According to r²SCAN, ordered Cs1.5Rb0.5CdSnTe4 [P222] has a calculated band gap of 1.22 eV. According to r²SCAN, the (11-20) surface of YNi2Ga [P63/mmc] (10.2 Å film) has a calculated band gap of 0.00 eV. According to HSE06, the (100) surface of RuZn3 [I4/mmm] (5.6 Å film) has a calculated band gap of 0.00 eV. At the LDA level, Sn2Ir2Ca [P4/nmm] shows a calculated band gap of 0.00 eV. According to HSE06, the (110) surface plane of In3Se2S2 [C2/m] (11.1 Å film) has a calculated band gap of 0.00 eV. At the HSE06 level, the (110) surface plane of Ir5Ru [P4/mmm] (5.7 Å film) shows a calculated band gap of 0.00 eV. At the HSE06 level, TiTaNbMo6 [Fmm2] shows a calculated band gap of 0.00 eV. According to r2SCAN+rVV10, ordered MoS1.5Te0.5 [Pmc2_1] has a calculated band gap of 0.83 eV. At the PBEsol level, the (001) surface plane of Zn2NiPt6 [Fmmm] (11.7 Å film) shows a calculated band gap of 0.00 eV. At the PBEsol+SOC level, a slab model of the (100) surface of La2MgP2 (about 12 Å thick (on the ordered crystal's own axes)) shows a calculated band gap of 0.00 eV. At the TASK level, the (101) surface plane of ordered YGa0.2Al0.8 [P4/mmm] (10.5 Å film) shows a calculated band gap of 0.00 eV. According to HSE12, AuPd8Fe2 [C2/m] has a calculated band gap of 0.00 eV. At the HISS level, a sheet of ScTeI [Pmmn] (2 layers) shows a calculated band gap of 1.87 eV. According to MVS, the (100) surface plane of GaNiV4 [Cmmm] (7.8 Å film) has a calculated band gap of 0.00 eV. At the PBEsol level, the (100) surface plane of YBaNO [Pca2_1] (3.6 Å film) shows a calculated band gap of 1.01 eV. According to HSE06, a (010) film of WPt2 (about 8 Å thick) has a calculated band gap of 0.00 eV. At the HSE06 level, the (11-20) surface of Y2LuScO6 [P-6m2] (5.4 Å film) shows a calculated band gap of 3.78 eV. According to rev-vdW-DF2, a sheet of PtS2 [R-3m] (3 layers) has a calculated band gap of 0.78 eV. Experiment gives PtS2 (1T layered, P-3m1) a band gap of 1.03 eV (few layers, film, 3.8 nm, 77 K, STS). At the HISS+SOC level, the (100) surface plane of SnCs2Cl3Br [I4mm] (11.0 Å film) shows a calculated band gap of 3.40 eV. At the BEEF-vdW level, Cu4Ni3 [C2/m] shows a calculated band gap of 0.00 eV. According to HSE06, the (10-11) surface of Ba2Sr7 [P-3m1] (10.5 Å film) has a calculated band gap of 0.00 eV. At the HSE06 level, the (110) surface plane of Cr2W6V3 [C2/m] (12.7 Å film) shows a calculated band gap of 0.00 eV. At the LDA level, a 2D form of NbHf2Te2 [I4/mmm] (1 layer) shows a calculated band gap of 0.00 eV. According to HSE06, CdLiAgSiSeS3 [P1] has a calculated band gap of 2.62 eV. According to HSEsol, Ga2Ir2LaSr [P-3m1] has a calculated band gap of 0.00 eV. According to HSE06, MnRbCs2O4 [Imm2] has a calculated band gap of 3.63 eV. At the HSEsol level, Cu2Ti [Cmcm] shows a calculated band gap of 0.00 eV. According to HSE06, the (11-20) surface plane of NbZr2CN2 [P-3m1] (9.6 Å film) has a calculated band gap of 0.00 eV. According to LDA, the (100) surface of NiSi [Pmmn] (7.4 Å film) has a calculated band gap of 0.00 eV. When bulk NiSi (Pnma) is measured, the band gap is 0 eV (metallic, no gap). At the HISS level, the (110) surface plane of GaAgPtMg [F-43m] (11.1 Å film) shows a calculated band gap of 0.00 eV. According to HSE06, the (010) surface plane of Sr5Si4 [C2/m] (4.8 Å film) has a calculated band gap of 0.00 eV. According to HSE06, the (10-10) surface plane of Zn6HfSc2 [P6/mmm] (12.9 Å film) has a calculated band gap of 0.00 eV.